Computed values

Ag5SbS4 (space group Immm) by HSE -> computed smallest valence-to-conduction band separation at the same k-point 1.33 eV, computed energy gap including spin-orbit interaction 0.41 eV, computed direct band gap with SOC 1.30 eV; vs lab value: Ag5SbS4 (stephanite, Cmc21): band gap = 1.6 eV, band gap = 1.62 eV (powder, diffuse reflectance spectroscopy)
Cs2TlBi (space group P21/m, #11) by HSE -> computed smallest valence-to-conduction band separation at the same k-point 0.81 eV, computed energy gap including spin-orbit interaction 0.38 eV, computed direct band gap with SOC 0.47 eV
Li4PoO5 (space group P-1, #2) by HSE -> computed smallest valence-to-conduction band separation at the same k-point 3.18 eV, computed energy gap including spin-orbit interaction 3.05 eV, computed direct band gap with SOC 3.21 eV
AgNbO3 (space group Cmcm) by HSE -> computed smallest valence-to-conduction band separation at the same k-point 2.42 eV, computed energy gap including spin-orbit interaction 2.36 eV; vs lab value: AgNbO3 (Pbcm): band gap = 2.8 eV (polycrystal, UV-vis absorption); AgNbO3 (phase not stated): band gap = 2.7 eV
LiMgAlH6 (space group P42nm, #102) by r²SCAN -> computed smallest valence-to-conduction band separation at the same k-point 4.47 eV
C16H12BrNO (space group P-1, #2) by HSE -> computed smallest valence-to-conduction band separation at the same k-point 3.63 eV, computed energy gap including spin-orbit interaction 3.63 eV
Tl2MnBrCl3 (space group Immm, #71) by HSE -> computed smallest valence-to-conduction band separation at the same k-point 4.30 eV, computed energy gap including spin-orbit interaction 3.91 eV
Ag2HgF8 (space group P4/mcc, #124) by HSE -> computed smallest valence-to-conduction band separation at the same k-point 3.00 eV, computed energy gap including spin-orbit interaction 2.84 eV, computed direct band gap with SOC 2.84 eV
NiCoCl4 (space group P2/m, #10) by HSE -> computed smallest valence-to-conduction band separation at the same k-point 4.17 eV
C12H9N5PtS2 (space group P-1, #2) by r2SCAN+rVV10 -> computed smallest valence-to-conduction band separation at the same k-point 2.63 eV, computed energy gap including spin-orbit interaction 2.59 eV
C4H2KN3O (space group P21/c) by HSE -> computed smallest valence-to-conduction band separation at the same k-point 5.13 eV, computed energy gap including spin-orbit interaction 5.08 eV
Na3Ba2NpO6 (space group C2/m, #12) by HSE -> computed smallest valence-to-conduction band separation at the same k-point 2.99 eV